We ran PET-OMAD-S (machine-learned potential) on trigonal GaSrSiH (P3m1, #156) and found that its lowest q = 0 optical phonon frequency ν_opt (minus sign if imaginary) is 129.2 cm⁻¹.

We ran HSE06@PBE on trigonal InAl2N3 (P-3m1, #164) (biaxially strained by +2% in the (0001) plane) and found that its calculated direct band gap is 3.454 eV.

We ran PET-OMat-S (machine-learned potential) on BaNi2GePb (I4mm) and found that its cell volume per atom is 22.8 Å^3/atom.

When trigonal PtTaS2Se2 (P-3m1, #164) (biaxially strained by +0.5% in the (0001) plane) is calculated with DFT-PBE, the average DOS within approximately ±0.2 eV of the Fermi level is 0.342 states/eV per atom.

When wurtzite SiC is calculated with MACE-MPA-0+D3(BJ) (machine-learned potential), the formation energy per atom is -0.31 eV per atom. When SiC (phase not stated) is measured, the formation enthalpy is -15 kcal/mol (298 K).

We ran WC on monoclinic RbGeBrI2 (Cm, #8) and found that its average electron effective mass is 0.26 m_e.

We ran TPSS on orthorhombic ReMoNb2S8 (Pmm2, #25) (under uniaxial strain of +1.6% in the [100] direction, other dimensions fixed) and found that its average DOS within approximately ±0.4 eV of the Fermi level is 0.239 states/eV per atom.

When monoclinic ZrHfO4 (Pc, #7) (biaxially strained by -0.8% in the (001) plane) is calculated with DFT (r2SCAN), the cell volume per atom is 11.1 Å^3/atom.

We ran HSE06@PBE on w-BN (biaxially strained by -0.8% in the (10-10) plane) and found that its calculated electronic band gap is 6.53 eV. When unstrained BN (hexagonal, P63/mmc) is measured, the band gap is 5.96 eV (quasi-direct).

We ran DFT-PBE on orthorhombic GeSi5 (Pmma, #51) and found that its hole eff. mass (directional harmonic avg.) is 0.196 m_e.

We ran GW (G0W0@PBEsol) on trigonal Zn2SeTe (P3m1, #156) (ε_[0001] = +3%, uniaxial) and found that its calculated direct band gap is 0.987 eV. In experiments on unstrained ZnSe0.5Te0.5 (alloy, F-43m), the band gap is 2.3 eV.

When hexagonal Co3Pd3GeSi2 (P-6, #174) (treated as non-magnetic) is calculated with DFT-PBE, the unit cell dimension a is 6.081 Å, the length of lattice vector c is 3.655 Å, the ρ is 8.866 g/cc and the nearest-neighbor distance averaged over all atoms is 2.376 Å.

We ran r2SCAN+D3(BJ) on BiNbTe4 (P21/m) and found that its unit cell dimension a is 6.783 Å, its b-axis lattice constant is 3.732 Å, its length of lattice vector c is 14.24 Å, its ρ is 7.483 g/cc, its nearest-neighbor distance averaged over all atoms is 2.860 Å and its β angle of the conventional unit cell is 90.69 °.

We ran DFT (LDA) on monoclinic Ni2PtVSi4 (Pm, #6) and found that its magnetic moment is 0.00 μB per atom.

We ran PBE+U on orthorhombic VCdKF7 (Cmcm, #63) and found that its magnetic moment is 0.10 μB per atom.

We ran DFT (r2SCAN) on trigonal Ga2ScBN4 (P3m1, #156) and found that its formation energy per atom is -0.74 eV per atom.

We ran MACE-MPA-0+D3(BJ) (machine-learned potential) on tetragonal Ga3AsSb2 (I-4m2, #119) (ε_[001] = -1.2%, uniaxial) (remark: without LO-TO splitting) and found that its maximum zone-center phonon frequency (no LO-TO splitting) is 236 cm⁻¹.

We ran DFT (r2SCAN) on MgZnNF (P3m1) and found that its calculated electronic band gap is 0.00 eV.

When cubic Ta2Ni (Fm-3m, #225) is calculated with PET-OMat-S (machine-learned potential), the cell volume per atom is 17.5 Å^3/atom. Experiment gives Ta2Ni (I4/mcm) a volume of 15.55 Å³/atom (diffraction).

We ran GW (G0W0@PBE) on rock-salt CaS (Fm-3m) and found that its calculated electronic band gap is 4.11 eV. When it is measured, the band gap is 4.41 eV.

When tetragonal AgAs2 (I4/mcm, #140) is calculated with MACE-MPA-0 (machine-learned potential), the formation energy per atom is 0.28 eV per atom.

We ran DFT-PBEsol on ZrTiN2 (R-3m) (-3.6% uniaxial strain along [11-20]) and found that its average DOS within approximately ±0.2 eV of the Fermi level is 0.387 states/eV per atom.

We ran rSCAN on rhombohedral MnCdTe2 (R3m, #160) (remark: not the ground state) and found that its max. atomic spin moment m_s is 4.338 μ_B.

We ran SevenNet-l3i5 (machine-learned potential) on In2AsSb (P-4m2) (at 1.5 GPa) and found that its cell volume per atom is 31.9 Å^3/atom.

When LaScS3 (P3m1) is calculated with DFT-PBE, the calculated direct band gap is 1.814 eV.

We ran DFT-PBE on rhombohedral Rh3Ge2Se2 (R-3m, #166) (keeping the Rh3Pb2Se2 lattice) and found that its average DOS within approximately ±0.2 eV of the Fermi level is 0.428 states/eV per atom.

We ran vdW-DF-C09 on orthorhombic Al4As3Sb (Amm2, #38) and found that its hole eff. mass (directional harmonic avg.) is 0.228 m_e.

We ran DFT (r2SCAN) on cubic PbMg2 (Fm-3m, #225) (keeping the Mg2Sn lattice) and found that its B_0 is 48 GPa. When unstrained PbMg2 (Fm-3m) is measured, the bulk modulus is 38.6 GPa (Voigt average from measured stiffnesses).

When orthorhombic SnSi2O6 (C222, #21) is calculated with MACE-MPA-0 (machine-learned potential), the cell volume per atom is 16.5 Å^3/atom.

When rock-salt BaSe (Fm-3m, #225) (biaxially strained by +0.75% in the (001) plane) is calculated with DFT-PBE, the energy difference ΔE with respect to the unstrained lattice is 0.929 meV atom⁻¹ and the avg. in-plane stress (+ = tension) is 0.647 GPa.

We ran DFT (LDA) on hexagonal NbMoN2 (P-6m2, #187) (remark: doubtful: it includes the strain energy of another functional's geometry) and found that its formation energy per atom is -1.02 eV per atom.

When rhombohedral SnGeSi8C10 (R3m, #160) is calculated with DFT-PBEsol, the ρ is 4.043 g/cc, the nearest-neighbor distance averaged over all atoms is 1.896 Å, the unit cell dimension a is 3.142 Å, the length of lattice vector c is 77.27 Å and the mean distance between the germanium site and the 4 closest atoms is 1.955 Å.